Calculations on BaP₂O₆ [P2₁2₁2₁, #19] (temp. 600 K) with r²SCAN yield a lattice thermal conductivity κL of 1.1 W/(m·K), an isotopically pure lattice thermal conductivity of 1.2 W/(m·K), a lattice contribution to the thermal conductivity with 100 nm grains of 1.1 W/(m·K), a thermal diffusivity due to phonons of 0.45 mm²/s, a constant-volume volumetric heat capacity ρc_v of 2.52 MJ/(m³ K) and a heat-capacity-weighted anharmonic linewidth (% of frequency) of 4.7.
Calculations on L12 TiAl₃ [Pm-3m, #221] with r²SCAN (remark: without LO-TO splitting) yield a highest-frequency Γ mode without LO–TO splitting of 360 cm-1.
Calculations on Ba₄RhSbO₈ [Cmmm, #65] with r²SCAN yield a vibrational free energy at 50 K of 50 meV/atom, a vibrational free energy at 100 K of 48 meV/atom, a vibrational free energy at 200 K of 34 meV/atom, a vibrational free energy at 298 K of 12 meV/atom, a vibrational free energy at 600 K of -96 meV/atom and a vibrational free energy at 1000 K of -296 meV/atom.
Calculations on BaAg₂GeS₄ [I222, #23] with r²SCAN yield an elastic constant C11 of 104 GPa, an elastic constant C12 of 42.7 GPa, an elastic constant C13 of 34.0 GPa, an elastic constant C22 of 49.9 GPa, an elastic constant C23 of 25.4 GPa and an elastic constant C33 of 54.7 GPa.
Calculations on BaZnCl4 [Pnna] with r2SCAN+rVV10 yield a per-axis rms displacement of Ba atoms from equilibrium at 0 K of 0.044 Å, a per-axis rms displacement of Zn atoms from equilibrium at 0 K of 0.054 Å and a per-axis rms displacement of Cl atoms from equilibrium at 0 K of 0.066 Å.
With r2SCAN+rVV10, we obtain for Ba2CaIn2P4 [C2/m] (at 600 K) a frequency below which phonons contribute 50% of κL in 100 nm grains of 49 cm-1 and a frequency below which phonons contribute 90% of κL in 100 nm grains of 147 cm-1.
Calculations on melilite-type Ba₂ZnGe₂OS₆ (temp. 300 K) with r²SCAN yield a lattice thermal conductivity κL of 2.1 W/(m·K), an isotopically pure lattice thermal conductivity of 2.1 W/(m·K), a lattice contribution to the thermal conductivity with 100 nm grains of 1.3 W/(m·K), a thermal diffusivity due to phonons of 1.4 mm²/s, a constant-volume volumetric heat capacity ρc_v of 1.47 MJ/(m³ K) and a heat-capacity-weighted anharmonic linewidth (% of frequency) of 2.3.
With r2SCAN + spin-orbit coupling, we obtain for electrons in rock-salt SrO [Fm-3m] a S at carrier concentration 1e+18 cm⁻³ and T = 900 K of -660 μV K⁻¹, a S at carrier concentration 1e+19 cm⁻³ and T = 900 K of -462 μV K⁻¹, a S at carrier concentration 1e+20 cm⁻³ and T = 900 K of -267 μV K⁻¹ and a S at carrier concentration 1e+21 cm⁻³ and T = 900 K of -102 μV K⁻¹.
With r2SCAN+U, we obtain for NiWO4 [C2/m] (remark: without LO-TO splitting) a highest-frequency Γ mode without LO–TO splitting of 1013 cm-1. When NiWO4 (monoclinic wolframite, P2/c) is measured, the highest zone-centre phonon is 892 cm⁻¹ (single crystal, 300 K, polarized Raman scattering).
With HSE06 + spin-orbit coupling, we obtain for holes in the valence band of Ag₂HgSiSe₄ [I-42m, #121] a S at carrier concentration 1e+18 cm⁻³ and T = 600 K of 682 μV K⁻¹, a S at carrier concentration 1e+19 cm⁻³ and T = 600 K of 484 μV K⁻¹, a S at carrier concentration 1e+20 cm⁻³ and T = 600 K of 290 μV K⁻¹ and a S at carrier concentration 1e+21 cm⁻³ and T = 600 K of 124 μV K⁻¹.
Calculations on SnWO₄ [P2₁/c, #14] (temp. 300 K) with r²SCAN yield a frequency below which phonons contribute 50% of κL in 100 nm grains of 42 cm-1 and a frequency below which phonons contribute 90% of κL in 100 nm grains of 323 cm-1.
With PBEsol, we obtain for A-site-ordered perovskite BaLaCo₂O₆ [P4/mmm, #123] an electron-phonon mass enhancement parameter λ of minority-spin carriers of 0.80 and a transport EPC parameter in the minority spin channel of 0.90.
With r²SCAN, we obtain for Ag₂HgGeS₄ [Pc, #7] (remark: signs depend on the cell's orientation) a piezoelectric coefficient d31 of 0.2 pC/N, a piezoelectric coefficient d32 of -0.7 pC/N, a piezoelectric coefficient d33 of 0.4 pC/N and a piezoelectric coefficient d35 of 15.5 pC/N.
Calculations on holes in the valence band of KNa₃WO₅ [C2/m, #12] with HSE06 + spin-orbit coupling (remark: The holes are so heavy that they may hop rather than move in bands, which the calculation assumes) yield a S at carrier concentration 1e+18 cm⁻³ and T = 600 K of 808 μV K⁻¹, a S at carrier concentration 1e+19 cm⁻³ and T = 600 K of 610 μV K⁻¹, a S at carrier concentration 1e+20 cm⁻³ and T = 600 K of 411 μV K⁻¹ and a S at carrier concentration 1e+21 cm⁻³ and T = 600 K of 211 μV K⁻¹.
With r²SCAN, we obtain for Na3Ca3AlP4 [P63mc] a maximum longitudinal piezoelectric modulus e of 0.46 C m⁻², a longitudinal piezoelectric d constant maximised over direction of 6.4 pC/N, a max. piezo charge constant d (shear mode) of 8.3 pC/N, a magnitude of the hydrostatic piezoelectric strain constant of 0.5 pC/N, a maximum longitudinal piezoelectric voltage coefficient g33* of 47.5 mV m/N and a maximum piezoelectric coupling k² for the thickness mode of 1.7 %.
With r2SCAN + spin-orbit coupling, we obtain for negative charge carriers (e⁻) in low-temperature monoclinic BiPO₄ a S at carrier concentration 1e+18 cm⁻³ and T = 900 K of -743 μV K⁻¹, a S at carrier concentration 1e+19 cm⁻³ and T = 900 K of -545 μV K⁻¹, a S at carrier concentration 1e+20 cm⁻³ and T = 900 K of -348 μV K⁻¹ and a S at carrier concentration 1e+21 cm⁻³ and T = 900 K of -160 μV K⁻¹.